DFT-PBE predicts that tetragonal NiMnSb in #119 (remark: not the ground state) has a volume of 17 Å³ per atom. In experiments on NiMnSb (F-43m), the volume is 17.23 Å³/atom (diffraction). PET-OMAD-S (machine-learned potential) predicts that cubic SrPbTi₂O₆ in #225 has a volume of 12 Å³ per atom. DFT-PBE gives tetragonal Tl₂Te₅ in #87 a volume of 37 Å³ per atom. MACE-MPA-0 (machine-learned potential) gives tetragonal Sr₂SnTiO₆ in #87 a volume of 13 Å³ per atom. DFT-r2SCAN gives W2O3S3 in Cmm2 (at 4 GPa) a volume of 20 Å³ per atom. PET-OMat-S (machine-learned potential) predicts that orthorhombic NbTiV₂Si₄ in #47 ((010) plane strained biaxially by +2%) has a volume of 14 Å³ per atom. DFT-PBEsol gives orthorhombic CuAuBrI in #25 (under an applied pressure of 3 GPa) a volume of 26 Å³ per atom. DFT-PBEsol gives W a volume of 16 Å³ per atom. As measured, it has a volume of 15.85 Å³/atom (diffraction). DFT-PBEsol gives Ni2Ge in P63/mmc a volume of 11 Å³ per atom. DFT-PBE predicts that Ti2IrPdSi4 in Pm (-1.5% uniaxial strain along [010]) has a volume of 15 Å³ per atom. PBE+D3(BJ) predicts that trigonal In₃NPAs in #156 (-0.75% strain applied along the [0001] axis) has a volume of 23 Å³ per atom. GFN1-xTB (tight binding) predicts that monoclinic HfGeSi₄N₈ in #6 has a volume of 12 Å³ per atom. Tersoff (force field) predicts that wurtzite GaAs in #186 has a volume of 23 Å³ per atom. As measured, GaAs (F-43m) has a volume of 22.59 Å³/atom (diffraction). PET-OMat-S (machine-learned potential) predicts that CdSiN2 in R3m has a volume of 13 Å³ per atom. DFT-PBEsol gives cubic Au₄NF in #215 (under an applied pressure of 2.5 GPa) (remark: doubtful) a volume of 18 Å³ per atom. SevenNet-0 (machine-learned potential) gives ZrTiSi4 in Amm2 (-1.2% biaxial strain in the (001) plane) a volume of 16 Å³ per atom. rVV10 predicts that monoclinic Mo₄SSe₄Te₃ in #6 has a volume of 23 Å³ per atom. DFT-PBE predicts that GaN ((0001) plane strained biaxially by +4.5%) has a volume of 13 Å³ per atom. Experimentally, unstrained GaN (P63mc) has a volume of 11.52 Å³/atom (diffraction). GFN1-xTB (tight binding) gives tetragonal ordered Ge₀.₅Si₂.₅N₄ in #82 (under an applied pressure of 12 GPa) a volume of 10 Å³ per atom. Tersoff (force field) gives quartz (SiO₂) in #154 a volume of 14 Å³ per atom. Experiment gives SiO2 (P3221) a volume of 12.57 Å³/atom (diffraction). DFT-PBEsol predicts that orthorhombic PtNiGeSi in #31 (-1.6% strain applied along the [001] axis) has a volume of 14 Å³ per atom. MACE-MPA-0 (machine-learned potential) gives bcc Ta (under an applied pressure of 2 GPa) a volume of 18 Å³ per atom. Experiment gives Ta (Im-3m) at ambient pressure a volume of 18.01 Å³/atom (diffraction). WC gives trigonal ordered AlAs₀.₅Sb₀.₅ in #156 a volume of 26 Å³ per atom. PET-OMAD-S (machine-learned potential) predicts that monoclinic Hf₂TiN₃ in #12 (+1.2% strain applied along the [001] axis) has a volume of 11 Å³ per atom.